Relaxed structures from a DFT study of N on O's site in HfO2 (Pca21)

They can include metastable forms and reference structures, such as a clean host or a free molecule. Learned potentials proposed many of the starting structures, and made any amorphous part.

A periodic cell (Hf32NO63, charge +3), relaxed in r2SCAN with forces of up to 0.27 eV/Å left:
96
Lattice="10.4923 0 0 5.2462 -10.0601 0 5.2462 0 -10.1175" pbc="T T T"
Hf 18.529 -6.208 -10.107
Hf 15.872 -3.892 -10.089
O 14.58 -9.903 -8.874
O 19.782 -9.858 -8.864
O 11.825 -5.246 -8.868
O 6.571 -0.155 -8.923
O 11.928 -0.18 -8.854
O 17.161 -5.235 -8.817
O 14.493 -5.012 -8.832
O 9.218 -4.757 -8.849
O 16.377 -7.861 -8.316
O 8.723 -7.242 -8.336
O 5.913 -2.883 -8.289
O 11.181 -2.884 -8.327
O 13.812 -2.212 -8.33
O 8.508 -2.061 -8.244
O 13.269 -7.261 -8.142
Hf 13.053 -9.282 -7.608
Hf 18.173 -8.872 -7.588
Hf 12.92 -3.877 -7.586
Hf 7.675 -3.807 -7.588
Hf 5.023 -1.199 -7.588
Hf 10.388 -1.217 -7.56
N 11.973 -7.484 -7.465
Hf 15.654 -6.154 -7.488
Hf 10.24 -6.037 -7.51
O 9.053 -9.868 -6.338
O 14.37 -9.933 -6.262
O 6.47 -5.189 -6.302
O 11.712 -5.161 -6.276
O 9.071 -4.826 -6.301
O 14.348 -4.798 -6.313
O 6.453 -0.197 -6.339
O 11.706 -0.162 -6.327
O 12.377 -7.755 -6.094
O 7.142 -7.847 -5.811
O 9.798 -7.219 -5.799
O 15.001 -7.203 -5.784
O 7.165 -2.859 -5.763
O 12.406 -2.829 -5.817
O 9.804 -2.197 -5.768
O 4.544 -2.142 -5.765
Hf 13.267 -1.181 -5.052
Hf 10.58 -8.935 -5.046
Hf 15.916 -8.88 -5.034
Hf 8.049 -6.217 -5.013
Hf 13.336 -6.088 -5.017
Hf 5.429 -3.81 -5.029
Hf 10.68 -3.84 -5.005
Hf 8.059 -1.227 -5.004
O 9.276 -9.873 -3.795
O 14.529 -9.884 -3.781
O 6.663 -5.226 -3.79
O 9.309 -4.874 -3.773
O 14.539 -4.834 -3.783
O 6.654 -0.173 -3.825
O 11.912 -0.177 -3.807
O 11.933 -5.21 -3.75
O 11.223 -7.863 -3.351
O 13.828 -7.228 -3.319
O 8.585 -2.21 -3.253
O 5.957 -7.901 -3.231
O 8.579 -7.224 -3.232
O 5.963 -2.855 -3.236
O 11.224 -2.861 -3.243
O 3.323 -2.177 -3.243
Hf 12.927 -8.885 -2.556
Hf 10.315 -1.212 -2.554
Hf 7.693 -8.898 -2.508
Hf 5.063 -6.232 -2.532
Hf 10.33 -6.22 -2.501
Hf 7.698 -3.882 -2.525
Hf 12.947 -3.85 -2.483
Hf 5.066 -1.186 -2.526
O 9.07 -9.888 -1.268
O 14.303 -9.91 -1.296
O 6.454 -5.256 -1.276
O 3.831 -4.886 -1.26
O 9.061 -4.852 -1.254
O 1.205 -0.245 -1.315
O 6.457 -0.204 -1.284
O 11.677 -5.232 -1.23
O 12.382 -7.873 -0.76
O 4.518 -7.25 -0.738
O 9.705 -7.24 -0.685
O 1.9 -2.896 -0.677
O 7.143 -2.889 -0.72
O 4.511 -2.196 -0.728
O 9.78 -2.191 -0.721
O 7.082 -7.936 -0.648
Hf 5.315 -9.022 -0.164
Hf 7.955 -6.197 -0.062
Hf 10.68 -8.896 -0.024
Hf 5.401 -3.877 -0.019
Hf 2.796 -1.216 -0.035
Hf 8.019 -1.216 -0.006

A periodic cell (Hf32NO63, charge +2, atomic moments summing to 0.8 μB), relaxed in r2SCAN with forces of up to 0.22 eV/Å left:
96
Lattice="10.4923 0 0 5.2462 -10.0601 0 5.2462 0 -10.1175" pbc="T T T"
Hf 18.541 -6.203 -10.115
Hf 15.901 -3.871 -10.085
Hf 13.277 -1.185 -10.116
O 11.879 -5.142 -8.894
O 6.607 -0.199 -8.863
O 14.533 -9.837 -8.804
O 19.793 -9.845 -8.838
O 17.202 -5.206 -8.817
O 14.518 -5.072 -8.837
O 9.253 -4.763 -8.846
O 11.921 -0.168 -8.839
O 12.952 -7.346 -8.41
O 16.39 -7.844 -8.326
O 8.678 -7.226 -8.329
O 5.918 -2.899 -8.268
O 11.192 -2.847 -8.3
O 13.823 -2.219 -8.34
O 8.541 -2.093 -8.259
N 11.622 -7.671 -8.226
Hf 18.186 -8.876 -7.573
Hf 10.251 -6.06 -7.566
Hf 12.944 -3.874 -7.569
Hf 7.705 -3.794 -7.563
Hf 5.028 -1.199 -7.583
Hf 10.361 -1.191 -7.552
Hf 12.971 -9.194 -7.454
Hf 15.719 -6.13 -7.495
O 9.061 -9.877 -6.324
O 6.489 -5.182 -6.285
O 11.721 -5.238 -6.322
O 14.346 -4.857 -6.32
O 9.08 -4.824 -6.303
O 6.432 -0.261 -6.302
O 11.708 -0.171 -6.312
O 14.361 -9.965 -6.225
O 14.973 -7.273 -5.912
O 7.133 -7.84 -5.817
O 9.792 -7.209 -5.814
O 12.417 -2.864 -5.791
O 4.525 -2.179 -5.781
O 9.805 -2.215 -5.757
O 12.432 -7.968 -5.726
O 7.169 -2.869 -5.735
Hf 13.288 -6.237 -5.055
Hf 10.661 -8.879 -5.039
Hf 15.911 -8.896 -5.038
Hf 8.065 -6.212 -5.021
Hf 10.694 -3.868 -5.024
Hf 5.404 -3.832 -5.017
Hf 8.06 -1.239 -4.967
Hf 13.289 -1.183 -5.038
O 9.287 -9.878 -3.786
O 14.55 -9.889 -3.751
O 6.664 -5.222 -3.791
O 11.927 -5.24 -3.774
O 9.305 -4.859 -3.779
O 14.534 -4.867 -3.79
O 6.665 -0.195 -3.779
O 11.915 -0.191 -3.79
O 5.963 -7.88 -3.291
O 13.844 -7.233 -3.28
O 11.19 -7.891 -3.236
O 8.587 -7.208 -3.245
O 11.219 -2.87 -3.244
O 5.955 -2.846 -3.24
O 3.338 -2.188 -3.239
O 8.599 -2.191 -3.211
Hf 7.701 -8.887 -2.531
Hf 12.937 -8.891 -2.53
Hf 5.068 -6.224 -2.535
Hf 10.333 -6.21 -2.497
Hf 7.691 -3.859 -2.54
Hf 12.952 -3.867 -2.509
Hf 5.073 -1.159 -2.514
Hf 10.342 -1.202 -2.519
O 14.333 -9.874 -1.253
O 6.447 -5.204 -1.29
O 3.836 -4.856 -1.256
O 9.075 -4.804 -1.264
O 1.215 -0.203 -1.274
O 6.461 -0.187 -1.254
O 9.071 -9.862 -1.247
O 11.69 -5.22 -1.231
O 7.091 -7.875 -0.78
O 12.39 -7.867 -0.731
O 4.533 -7.223 -0.725
O 9.709 -7.209 -0.68
O 1.908 -2.867 -0.687
O 7.153 -2.85 -0.733
O 4.525 -2.15 -0.699
O 9.8 -2.168 -0.691
Hf 5.38 -8.956 -0.083
Hf 7.949 -6.143 -0.12
Hf 10.664 -8.876 0
Hf 5.415 -3.827 -0.005
Hf 2.796 -1.18 0

A periodic cell (Hf32NO63, charge +5), relaxed in r2SCAN with forces of up to 0.20 eV/Å left:
96
Lattice="10.4923 0 0 5.2462 -10.0601 0 5.2462 0 -10.1175" pbc="T T T"
Hf 15.928 -8.901 -10.1
Hf 13.308 -6.23 -10.116
Hf 10.677 -3.915 -10.092
Hf 15.841 -3.802 -10.102
Hf 8.157 -1.259 -10.098
N 9.725 -7.583 -8.976
O 14.615 -9.925 -8.819
O 19.806 -9.84 -8.839
O 11.87 -5.344 -8.792
O 17.066 -5.204 -8.833
O 9.188 -4.881 -8.848
O 14.489 -4.856 -8.848
O 11.913 -0.259 -8.825
O 6.696 -0.035 -8.827
O 8.599 -7.255 -8.41
O 13.814 -7.276 -8.354
O 16.533 -7.865 -8.32
O 11.182 -2.975 -8.274
O 5.952 -2.805 -8.317
O 8.595 -2.159 -8.256
O 13.835 -2.145 -8.323
Hf 15.537 -6.211 -7.558
Hf 7.647 -3.819 -7.591
Hf 12.995 -3.825 -7.563
Hf 18.079 -9.05 -7.47
Hf 13.149 -8.973 -7.491
Hf 10.363 -1.261 -7.546
Hf 5.084 -1.175 -7.517
Hf 10.375 -5.879 -7.363
O 9.087 -9.871 -6.294
O 14.382 -9.902 -6.276
O 6.474 -5.226 -6.332
O 14.326 -4.868 -6.319
O 9.105 -4.753 -6.306
O 6.496 -0.153 -6.324
O 11.701 -0.188 -6.29
O 11.741 -5.095 -6.222
O 12.321 -7.766 -6.001
O 9.755 -7.196 -5.933
O 7.148 -7.874 -5.78
O 14.997 -7.238 -5.776
O 7.166 -2.846 -5.798
O 12.434 -2.793 -5.786
O 4.553 -2.165 -5.782
O 9.814 -2.141 -5.706
Hf 10.676 -8.869 -5.074
Hf 8.045 -6.2 -5.06
Hf 5.441 -3.83 -5.075
Hf 15.925 -8.863 -4.98
Hf 13.285 -6.198 -5.019
Hf 8.036 -1.199 -5.024
Hf 13.32 -1.177 -4.992
Hf 10.706 -3.763 -4.943
O 9.328 -9.851 -3.77
O 14.515 -9.862 -3.79
O 6.672 -5.219 -3.807
O 9.297 -4.849 -3.795
O 14.554 -4.799 -3.825
O 6.665 -0.166 -3.8
O 11.932 -0.149 -3.784
O 11.956 -5.185 -3.747
O 11.28 -7.818 -3.363
O 8.604 -7.225 -3.306
O 5.99 -2.856 -3.258
O 5.975 -7.89 -3.165
O 13.905 -7.193 -3.22
O 11.267 -2.832 -3.196
O 3.37 -2.153 -3.22
O 8.607 -2.191 -3.234
Hf 5.157 -6.103 -2.676
Hf 12.955 -8.869 -2.553
Hf 10.314 -6.201 -2.555
Hf 10.316 -1.177 -2.589
Hf 7.786 -8.903 -2.532
Hf 7.713 -3.854 -2.509
Hf 12.993 -3.825 -2.505
Hf 5.127 -1.169 -2.525
O 14.422 -9.813 -1.286
O 11.622 -5.163 -1.278
O 3.853 -5.018 -1.298
O 9.061 -4.848 -1.257
O 1.357 -0.4 -1.315
O 6.517 -0.165 -1.254
O 9.132 -9.892 -1.231
O 6.436 -5.282 -1.247
O 9.758 -7.252 -0.772
O 7.049 -7.944 -0.653
O 12.443 -7.825 -0.749
O 7.171 -2.892 -0.682
O 4.566 -2.245 -0.728
O 9.808 -2.104 -0.722
O 1.993 -2.972 -0.612
Hf 5.586 -9.255 -0.154
O 4.46 -7.276 -0.104
Hf 13.018 -6.02 -0.093
Hf 8.037 -1.187 -0.014

A periodic cell (Hf32NO63, charge +4, atomic moments summing to 0.8 μB), relaxed in r2SCAN with forces of up to 0.20 eV/Å left:
96
Lattice="10.4923 0 0 5.2462 -10.0601 0 5.2462 0 -10.1175" pbc="T T T"
Hf 8.004 -1.191 -10.095
Hf 13.275 -1.189 -10.107
O 11.879 -9.999 -8.881
O 14.607 -9.903 -8.852
O 19.808 -9.823 -8.856
O 11.81 -5.286 -8.882
O 14.476 -4.869 -8.86
O 9.159 -4.659 -8.905
O 17.117 -5.207 -8.837
O 11.94 -0.176 -8.848
O 16.494 -7.836 -8.354
O 13.742 -7.262 -8.345
O 8.777 -7.192 -8.35
O 11.182 -2.908 -8.333
O 5.939 -2.785 -8.343
O 13.819 -2.152 -8.295
O 8.506 -2.056 -8.224
Hf 10.199 -5.855 -7.677
Hf 13.189 -9.049 -7.643
Hf 18.206 -8.862 -7.597
Hf 15.552 -6.193 -7.587
Hf 7.608 -3.781 -7.593
Hf 12.939 -3.845 -7.606
Hf 10.396 -1.215 -7.581
Hf 5.055 -1.136 -7.57
N 11.324 -7.602 -6.794
O 9.085 -9.851 -6.287
O 14.4 -9.889 -6.303
O 6.389 -5.181 -6.315
O 11.684 -5.17 -6.32
O 9.033 -4.917 -6.326
O 14.324 -4.781 -6.323
O 6.535 -0.187 -6.329
O 11.728 -0.152 -6.328
O 10.194 -7.419 -6.062
O 12.37 -7.804 -5.952
O 7.225 -7.821 -5.832
O 14.977 -7.222 -5.814
O 12.407 -2.841 -5.812
O 9.8 -2.206 -5.798
O 4.564 -2.103 -5.76
O 7.157 -2.878 -5.746
Hf 8.09 -1.217 -5.064
Hf 15.945 -8.87 -5.038
Hf 7.89 -6.119 -4.986
Hf 13.364 -6.057 -5.006
Hf 5.391 -3.793 -5.036
Hf 10.678 -3.841 -5.014
Hf 13.253 -1.197 -5.043
Hf 10.63 -9.176 -4.881
O 14.544 -9.876 -3.811
O 6.629 -5.196 -3.778
O 11.908 -5.221 -3.781
O 9.271 -4.878 -3.816
O 14.526 -4.844 -3.794
O 6.676 -0.252 -3.785
O 11.926 -0.159 -3.797
O 9.273 -9.97 -3.714
O 8.639 -7.287 -3.41
O 5.993 -7.855 -3.266
O 11.226 -7.916 -3.344
O 13.835 -7.225 -3.311
O 11.209 -2.859 -3.266
O 3.322 -2.223 -3.253
O 8.589 -2.199 -3.278
O 5.939 -2.883 -3.201
Hf 10.31 -1.203 -2.559
Hf 7.709 -8.887 -2.501
Hf 12.947 -8.881 -2.541
Hf 5.06 -6.221 -2.504
Hf 10.325 -6.228 -2.549
Hf 12.927 -3.854 -2.486
Hf 7.707 -3.845 -2.508
Hf 5.048 -1.257 -2.433
O 14.311 -9.892 -1.291
O 6.465 -5.232 -1.281
O 11.671 -5.231 -1.258
O 3.821 -4.876 -1.274
O 9.078 -4.865 -1.286
O 1.189 -0.235 -1.297
O 6.446 -0.188 -1.266
O 9.039 -9.896 -1.224
O 12.393 -7.868 -0.772
O 9.725 -7.259 -0.804
O 7.08 -7.895 -0.703
O 4.512 -7.221 -0.735
O 1.891 -2.867 -0.704
O 7.138 -2.85 -0.722
O 4.48 -2.19 -0.678
O 9.757 -2.184 -0.744
Hf 5.327 -8.985 -0.179
Hf 5.419 -3.861 -0.062
Hf 10.684 -8.889 -0.023
Hf 8.029 -6.224 -0.035
Hf 13.237 -6.189 -0.015
Hf 10.626 -3.866 -0.009
